Computed values

Crystal & Symmetry & experiment & Method & V/N [Å^3/atom] \\
\hline
NiTl₂As₄Se₈ & P1̄ & - & r²SCAN+rVV10 & 26.3 \\
NH₄AlGeO₄ & I4̄ & - & DFT (r2SCAN) & 10.5 \\
ZrScTe₃ & Imm2 & - & DFT (r2SCAN) & 29.3 \\
NiV₄B₄ & Immm & - & DFT (r2SCAN) & 9.2 \\
Ga₄O₂F₁₀ & C2/m & - & r²SCAN+rVV10 & 11.6 \\
LuCo2Si2 & Pbcm & - & DFT (r2SCAN) & 13.5 \\
W₂TaEr₂CsO₁₂ & C2/c & - & PBE0 & 20.6 \\
BaBe8As2P4 & Immm & - & r²SCAN+rVV10 & 15.2 \\
Al₃Ga₃Os₅Ru₄Si₉ & P1̄ & - & DFT-PBEsol & 14.0 \\
NaSrLaZn3O6 & Pna21 & - & DFT (r2SCAN) & 13.3 \\
TiKO₂ & R3̄m & - & DFT (r2SCAN) & 12.6 \\
GaBi₂I₄ & P4̄2₁m & - & r²SCAN+rVV10 & 37.5 \\
PbNb₃Zr₄ & Im3̄m & - & DFT (r2SCAN) & 21.2 \\
Zr₃B₄N & R3̄m & - & DFT (r2SCAN) & 10.8 \\
PbMg₄GeV₂O₁₂ & I4̄2d & - & DFT (r2SCAN) & 11.8 \\
Ta₃Sc₂CoBa₆O₁₈ & P3̄m1 & - & r²SCAN+rVV10 & 13.4 \\
AgGaSi2P4 & I-42m & - & r²SCAN+rVV10 & 19.4 \\
barium cuprate & Cmcm & - & r²SCANh & 16.4 \\
Zn₇O₆S & P6₃ & - & DFT (r2SCAN) & 12.7 \\
ordered Ge₀.₅Si₀.₅As & Cm & - & DFT (r2SCAN) & 45.6 \\
SnAl₂ZnAs₄ & Pmn2₁ & - & DFT (r2SCAN) & 24.0 \\
ScBr2Cl & Immm & - & r²SCAN+rVV10 & 28.0 \\
FeZnS₂ & P4̄m2 & - & DFT (r2SCAN) & 19.4 \\
magnesite (magnesium carbonate) & R3̄c & volume 9.29 Å³/atom (diffraction) & rev-vdW-DF2 & 9.4 \\
ScNb₄C₄H & I4/m & - & DFT (r2SCAN) & 11.5 \\
ordered BeSnAs₁.₅P₀.₅ & C2 & - & DFT (r2SCAN) & 21.6 \\
Sb7Te13 & P-3m1 & - & rev-vdW-DF2 & 32.6 \\
Ti4AlSiN2 & Amm2 & - & DFT (r2SCAN) & 12.5 \\
Tl₆ZnCs₆Ge₆ & R3̄ & - & DFT-PBEsol & 37.8 \\
Zr₇Sr₂O₁₆ & R3̄ & - & DFT (r2SCAN) & 12.8 \\
V₂MnN₃ & Cmcm & - & DFT (r2SCAN) & 8.7 \\
BiSbTe₄ & P3m1 & - & DFT (r2SCAN) & 35.5 \\